Computed values

hexagonal La2O3 (space group P-3m1), P substituting for O (4-fold site), 11.1% P by PBE => lattice constant a 4.165 Å, lattice constant c 6.255 Å, mean distance from the doped site to its 4 nearest neighbours 2.870 Å, change in volume per atom 12.92 %
platinum diarsenide (space group Pa-3, no. 205), palladium incorporated on the platinum sublattice, 1 of 8 replaced by PBEsol => calculated gap between filled and empty levels 0.000 eV
B1 caesium iodide, (0 0 1) face, 11.4 Å thick film by HSE06 => calculated band gap 4.90 eV; vs measured: bulk CsI (phase not stated): band gap = 6.2 eV (Tl-activated, approximate)
Pt-Ni compound Pt<sub>2</sub>Ni<sub>3</sub> (space group C2/m, no. 12), (1 0 0) face, 7.5 Å thick film by MEAM (force field) => surface energy 2.02 J/m2
ordered GeS<sub>0.5</sub>Te<sub>0.5</sub> (space group R3m, no. 160), (11-20) face, 4.0 Å thick film by PBEsol => mean distance to the nearest neighbour 2.519 Å, distance between the film's outermost nuclei 2.233 Å, shortest distance between two atoms 2.429 Å
C<sub>2</sub>MoSi (space group P6<sub>3</sub>mc, no. 186), arsenic incorporated on the carbon sublattice (next to 3 Mo and 1 Si), 1 of 16 replaced by r2SCAN (remark: doubtful: the average over energy may be far from the value at the Fermi level itself, and can even change the other way) => density of states within about 0.4 eV of the Fermi level 0.400 states/eV per atom
vanadium(III) nitride (space group P6<sub>3</sub>/mmc, no. 194), manganese incorporated on the vanadium sublattice, 1 of 18 replaced by PBE (remark: doubtful) => lattice constant a 2.749 Å, lattice constant c 5.276 Å, mean distance from the doped site to its 6 nearest neighbours 2.057 Å, change in volume per atom -0.533 %
ordered Al<sub>0.75</sub>Ga<sub>0.25</sub>P (space group P-43m, no. 215), neutral phosphorus vacancy, 32-atom cell, μ<sub>i</sub> = μ<sub>i</sub>(pure element) by PW91 (remark: doubtful: it includes the strain energy of another functional's geometry) => formation energy 3.92 eV
14H-cadmium diiodide, 2D sheet, 1L nanosheet by LDA => calculated smallest direct gap 2.497 eV; vs measured: CdI2 (P63mc): smallest direct gap = 3.8 eV (at an unstated temperature, by optical reflectivity, on a single crystal)
4H-SiC (space group P63mc), neutral C-on-Si antisite (site 2 of 2), under -0.75% of biaxial strain in the (0001) plane, 32-atom cell, C-rich by r2SCAN (remark: doubtful: it includes the strain energy of another functional's geometry) => formation energy 3.52 eV
CdSe, (10-10) film, about 15 Å thick, with S for the outermost Se by HSE06 => calculated smallest direct gap 2.076 eV
alpha-GeTe (space group R3m) by LDA => bulk modulus 44 GPa; vs measured: bulk modulus = 49.9 GPa